How well do first-principles methods describe Sm3Ru2Ge4 (C2/m)?

Volume
- calculated, DFT (r2SCAN): 20.6 Å³/atom
- lab: 20.09 Å³/atom (diffraction)